We ran GGA-PBE on a sheet of Sn$_{2}$SeS$_{3}$ (+3% biaxial strain in its plane) and found that its total energy per atom referenced to zero strain is 17.37 meV per atom and its average in-plane stress σ$_{2D}$ (+ tensile, − compressive) is 2.137 N/m.

We ran r²SCAN+D3(BJ) on monoclinic FeO$_{4}$ (C2/c) and found that its electron effective mass is 1.88 m_0.

We ran GFN1-xTB (tight binding) on trigonal Nb$_{2}$S$_{3}$Se (P$\bar{3}$m1) and found that its DOS near E$_{F}$ (about ±0.4 eV) is 1.007 states/eV per atom, its maximum zone-centre phonon frequency ω$_{max}$ of the modelled cell is 342.7 1/cm and its energy relative to the P$\bar{6}$m2 ordering with 15% unlike pairs is 23.36 meV per atom.

When tetragonal Li$_{2}$CdTa$_{2}$O$_{7}$ (I4/mmm) is calculated with r²SCAN, the formation energy per atom is -2.61 eV atom⁻¹.

When tetragonal Pb$_{4}$ZnSe$_{5}$ (I4/mmm) is calculated with PET-OMat-S (machine-learned potential), the lowest zone-center optical phonon frequency (negative if imaginary) is -113.9 1/cm.

We ran GGA-PBEsol on rhombohedral FeCS$_{3}$ (R$\bar{3}$c) and found that its ρ is 4.204 g/cm³, its mean nearest-neighbour (NN) spacing is 1.808 angstrom, its a-axis length is 5.336 angstrom, its unit-cell edge length c is 15.77 angstrom and its avg. 1NN shell distance (S site) is 1.698 angstrom.

We ran GGA-PBEsol on NiAs-type TiTe and found that its ρ is 7.146 g/cm³, its mean nearest-neighbour (NN) spacing is 2.758 angstrom, its a-axis length is 3.610 angstrom, its unit-cell edge length c is 7.226 angstrom and its ⟨d⟩ from the Te site to its 6 NNs is 2.758 angstrom. As measured, it has a = 3.86, c = 6.325 Å (NiAs type).

We ran PET-OMat-S (machine-learned potential) on monoclinic indium gallium aluminum nitride (InGaAl2N4) (No. 6) (+1% (001) biaxial strain) and found that its total energy per atom referenced to zero strain is 2.420 meV per atom and its mean biaxial stress (tension positive) is 3.168 GPa.

We ran GGA-PBE on InAlSe3 (P63/mmc) (at 6 GPa) and found that its cell volume per atom is 23.0 Å3/atom.

We ran LDA on MoReSe4 (Cm) (on the lattice of MoReS4) and found that its DOS near E$_{F}$ (about ±0.2 eV) is 0.362 states/eV per atom.

We ran MACE-MPA-0+D3(BJ) (machine-learned potential) on NaLiO (P63/mmc) and found that its energy relative to the F$\bar{4}$3m phase is -91.92 meV per atom.

When tetragonal LaAlO$_{3}$ (I4/mcm) (at 16 GPa) is calculated with MACE-MPA-0+D3(BJ) (machine-learned potential), the cell volume per atom is 10.2 Å3/atom. In the lab, LaAlO3 (Pm-3m) at ambient pressure shows a volume of 11.11 Å³/atom (diffraction).

When hexagonal HfSiC$_{2}$ (P6$_{3}$mc) is calculated with r²SCAN, the calculated band gap is 1.33 eV.

When tetragonal Co$_{2}$NiMn (I4/mmm) is calculated with rSCAN, the DOS near E$_{F}$ (about ±0.2 eV) is 0.786 states/eV per atom, the average v$_{F}$ is 2.816 10⁵ m/s, the spin polarization around the Fermi energy is -63.80 % and the highest spin magnetic moment among all atomic sites is 3.617 μ_B.

When trigonal W$_{2}$MoO$_{9}$ (P$\bar{3}$m1) (+1.5% biaxial strain in the (0001) plane, other dimensions held) is calculated with GGA-PBE, the calculated minimum direct band gap is 0.409 eV.

When a sheet of HfS2 is calculated with GGA-PBE, the E$_{vac}$ − E$_{CBM}$ is 5.11 eV.

We ran LDA on a sheet of WS$_{2}$ and found that its E$_{vac}$ − E$_{CBM}$ is 3.95 eV.

We ran SCAN on rhombohedral Sc$_{4}$Al$_{3}$N$_{7}$ (R$\bar{3}$m) (R-3m order with 29% unlike pairs) and found that its calculated minimum direct band gap is 1.949 eV.

When Bi2Te3-type In$_{2}$Te$_{3}$ (-1.2% biaxial strain in the (0001) plane) is calculated with PBE+D3(BJ), the DOS near E$_{F}$ (about ±0.2 eV) is 0.282 states/eV per atom, the total energy per atom referenced to zero strain is 2.110 meV per atom and the mean biaxial stress (tension positive) is -0.971 GPa.

We ran LDA on a sheet of Sn$_{2}$SSe (remark: doubtful) and found that its E$_{vac}$ − E$_{CBM}$ is 3.50 eV.

When Pb2SnTiO6 (P4/mmm) (at 9 GPa) is calculated with LDA, the cell volume per atom is 12.1 Å3/atom.

When orthorhombic Fe$_{3}$CoPdNi$_{7}$ (Pmm2) (+0.75% biaxial strain in the (001) plane) is calculated with GGA-PBEsol, the cell volume per atom is 11.1 Å3/atom.

We ran GGA-PBE on a sheet of NiIBr (+4% biaxial strain in its plane) (remark: doubtful) and found that its ionization potential is 5.37 eV.

When monoclinic Cd$_{4}$S$_{2}$SeTe (Cm) (-3% biaxial strain in the (001) plane) is calculated with GGA-PBEsol, the total energy per atom referenced to zero strain is 11.09 meV per atom and the mean biaxial stress (tension positive) is -2.093 GPa.

When monoclinic MnCoB$_{2}$ (P2$_{1}$/m) is calculated with GGA-PBEsol (remark: not the ground state), the ρ is 7.240 g/cm³, the mean nearest-neighbour (NN) spacing is 1.962 angstrom, the a-axis length is 3.952 angstrom, the cell angle beta (conventional cell) is 110.0 deg and the ⟨d⟩ from the Mn site to its 7 NNs is 2.129 angstrom.

We ran r²SCAN on cubic Ta$_{3}$VC$_{4}$ (Pm$\bar{3}$m) and found that its DOS near E$_{F}$ (about ±0.2 eV) is 0.418 states/eV per atom.

We ran PET-OMat-S (machine-learned potential) on monoclinic Ta$_{4}$NbHfC$_{4}$ (C2/m) and found that its lowest zone-center optical phonon frequency (negative if imaginary) is 89.52 1/cm.

When Bi2ZrWO8 (C2) (-2.4% biaxial strain in the (010) plane) is calculated with GGA-PBEsol, the longest Zr–X distance (X = first-shell neighbor) is 2.267 angstrom and the lattice strain perpendicular to the (010) planes is 2.428 %.

We ran SevenNet-l3i5 (machine-learned potential) on rhombohedral NiCu$_{2}$Al$_{2}$ (R3m) and found that its bulk modulus B$_{0}$ is 151 GPa.

When trigonal HfZr$_{2}$CN$_{2}$ (P$\bar{3}$m1) (on the lattice of HfNb2CN2) is calculated with r²SCAN, the DOS near E$_{F}$ (about ±0.2 eV) is 0.258 states/eV per atom.

We ran GGA-PBE on monoclinic Sc$_{2}$InAlN$_{4}$ (C2/m) (+3% shear strain between [100] and [010]) and found that its electron effective mass is 0.63 m_0.

We ran rev-vdW-DF2 on trigonal HfZrTiN$_{3}$ (P3m1) and found that its DOS near E$_{F}$ (about ±0.2 eV) is 0.352 states/eV per atom.